Calculated properties

Crystal	Symmetry	Case	Theory	Remark	Result	lab value
CuIn2SbSe2	No. 119	-	GGA-PBEsol	-	average volume per atom 27.4 Å³/atom	-
Fe5Ni6Al	No. 71	-0.75% uniaxial strain along [001]	GGA-PBEsol	-	lattice parameter a 3.544 Å; b lattice parameter 7.046 Å; lattice parameter c 10.45 Å; theoretical density 8.376 g cm⁻³; average distance from each atom to its closest neighbor 2.441 Å; shortest Ni–neighbor distance in the first coordination shell 2.417 Å	-
SnSiS2Se2	-	sheet	HSEsol	-	CBM depth below vacuum 5.43 eV	-
Sr2PbO4	No. 14	on the lattice of Sr2GeO4	HSE	-	average distance from each atom to its closest neighbor 2.100 Å; mean Pb-site bond distance (CN = 4) 2.017 Å	-
Nb4Sn3	No. 139	-	PET-OMat-S (machine-learned potential)	-	lowest optical-branch frequency at the BZ center (negative for an imaginary mode) 67.29 cm^-1	-
Cs2Rb2KCuSb2	R-3m	+1% biaxial strain in the (10-10) plane	HSE	-	calculated band gap Eg 1.26 eV	-
RhCo	No. 166	-	GGA-PBEsol	-	average volume per atom 12.2 Å³/atom	-
CoPd2PtS6	No. 148	-	MGGAC	-	DOS within ~0.2 eV of EF 0.451 states/eV per atom	-
Au3Ge	Pmmn	-	r²SCAN	doubtful: two programs disagree under PBEsol	RI at 193 nm 1.306	-
Mg3Hg4Se7	No. 160	-	LDA	doubtful: it includes the strain energy of another functional's geometry	ΔEf -0.60 eV/atom	-
Cu2ZnSiS3Te	No. 8	Cm order with 50% unlike pairs	GGA-PBEsol	-	lattice parameter a 7.685 Å; b lattice parameter 7.523 Å; lattice parameter c 6.571 Å; theoretical density 4.732 g cm⁻³; average distance from each atom to its closest neighbor 2.260 Å	-
TaSe2	R-3m	+1.6% uniaxial strain along [1-100]	r2SCAN+D3(BJ)	-	average volume per atom 22.6 Å³/atom	unstrained TaSe2 (P63/mmc): volume = 21.75 Å³/atom (diffraction)
ordered MgS0.5Se0.25Te0.25	No. 156	-	r²SCAN	-	calculated smallest direct gap 2.006 eV	-
MnCoS2	No. 115	-	HSE	-	DOS within ~0.2 eV of EF 0.180 states/eV per atom; average Fermi velocity 5.837 10⁵ m/s	-
C16H6S6	No. 15	at 0.5 GPa	rVV10	-	average volume per atom 12.2 Å³/atom	C16H6S6 (C2/c) at ambient pressure: volume = 12.73 Å³/atom (160 K, diffraction)
LaSO	No. 64	-	SCAN	-	average volume per atom 19.4 Å³/atom	volume = 19.43 Å³/atom (diffraction)
SnHg5SeTe5	No. 6	-	GGA-PBEsol	-	ΔEf -0.12 eV/atom	-
BeAg2PbS4	I-42m	-	MS2	doubtful: it includes the strain energy of another functional's geometry	ΔEf -0.28 eV/atom	-
InAl3STe5	Cm	at 1.5 GPa	r2SCAN+rVV10	doubtful	conduction-band effective mass 0.26 m_0	-
Ga2TeS	P4/mmm	at 3 GPa	r²SCAN	-	volumetric strain -4.128 %	-
Cr3Co4Sn2	No. 164	-	PET-OMat-S (machine-learned potential)	not the ground state	ΔEf 0.11 eV/atom	-
SrVI4	P2/m	-	DSH	-	calculated band gap Eg 5.06 eV	-
WCu6Al5	No. 65	-	GGA-PBEsol	-	lowest optical-branch frequency at the BZ center (negative for an imaginary mode) 62.39 cm^-1	-
pyrite-type GeN2	-	+1% biaxial strain in the (001) plane	r²SCAN	-	directionally averaged hole effective mass (harmonic mean) 0.517 m_0; strain-induced change in total energy 2.913 meV per atom; average in-plane stress (σxx + σyy)/2 (tensile > 0) 5.835 GPa	-